Simulation summary

crystal & symmetry & theory & volume [Å^3/atom] & lab value \\
\hline
Rb$_3$Ag$_2$Cl$_7$ & I4/mmm, No. 139 & r2SCAN+rVV10 & 27.6 & - \\
SiP2 & I-42m & r2SCAN+rVV10 & 18.2 & SiP2 (Pa-3): volume = 15.36 Å³/atom (diffraction) \\
Cs$_2$O & Pnnm, No. 58 & r2SCAN+rVV10 & 31.2 & Cs2O (R-3m): volume = 33.10 Å³/atom (diffraction) \\
OsSbO$_4$ & C2/c, No. 15 & r2SCAN & 12.5 & - \\
Mg$_3$Ni$_2$F$_{12}$ & R3, No. 146 & r2SCAN+U & 10.9 & - \\
BaZr(BO$_3$)$_2$ & R-3c, No. 167 & HSE06 & 13.2 & BaZr(BO3)2 (R3c): volume = 13.07 Å³/atom (diffraction) \\
K$_2$NiAs$_2$ & Cmcm, No. 63 & PBE & 26.3 & volume = 26.32 Å³/atom (diffraction) \\
Cu$_2$CoO$_3$ & Pmmn, No. 59 & r2SCAN+U & 10.1 & volume = 9.98 Å³/atom (diffraction) \\
LiTlO2 & P-4m2 & r2SCAN & 12.9 & - \\
Mn$_2$N & P4/nmm, No. 129 & r2SCAN & 11.2 & - \\
Li$_2$CdRe$_2$N$_6$ & R3, No. 146 & PBE & 11.7 & - \\
Ba$_2$PdO$_3$ & Immm, No. 71 & r2SCAN & 17.5 & volume = 17.39 Å³/atom (diffraction) \\
NaThPo$_2$ & Fm-3m, No. 225 & r2SCAN+rVV10 & 30.7 & - \\
Ni$_2$Mn$_3$O$_6$ & C2, No. 5 & r2SCAN+U & 10.6 & - \\
La4P3 & I-43d & PBEsol & 25.0 & - \\
Sr3CuZnP3 & R3 & r2SCAN+rVV10 & 23.7 & - \\
Cs$_9$GdTe$_6$ & I-4, No. 82 & PBE & 58.5 & - \\
Pb$_2$TiTcO$_6$ & Pc, No. 7 & r2SCAN+U & 12.6 & - \\
Cs$_2$PdF$_6$ & P-3m1, No. 164 & r2SCAN+rVV10 & 17.8 & Cs2PdF6 (Fm-3m): volume = 20.25 Å³/atom (diffraction) \\
wurtzite AlAs & - & r2SCAN & 22.9 & AlAs (F-43m): volume = 22.67 Å³/atom (diffraction) \\
SbHCl$_2$ & P2$_1$/m, No. 11 & r2SCAN+D4 & 25.7 & - \\
ThRhAs & P6$_3$mc, No. 186 & PBE & 21.0 & - \\
CsK2Cd3Sb3 & P63/mcm & r2SCAN+rVV10 & 36.0 & - \\
Cs$_2$CuPaSe$_4$ & Fddd, No. 70 & r2SCAN+rVV10 & 36.6 & - \\
KNiO2 & I-42d & r2SCAN & 14.0 & - \\
Sc$_2$Ir$_6$B$_3$ & R-3m, No. 166 & PBE & 14.3 & - \\
Y$_2$Co$_3$ & Cmce, No. 64 & r2SCAN & 18.1 & - \\
BaY2O4 & Cmcm & r2SCAN & 15.8 & - \\
CsMnBr$_3$ & P6$_3$/mmc, No. 194 & r2SCAN+U & 33.7 & volume = 32.76 Å³/atom (diffraction) \\
thiospinel CuZr$_2$S$_4$ & - & r2SCAN & 20.1 & - \\
SrMnRuP2 & P4/mmm & r2SCAN & 19.2 & - \\
CsHg2I5 & R32 & r2SCAN+rVV10 & 43.5 & - \\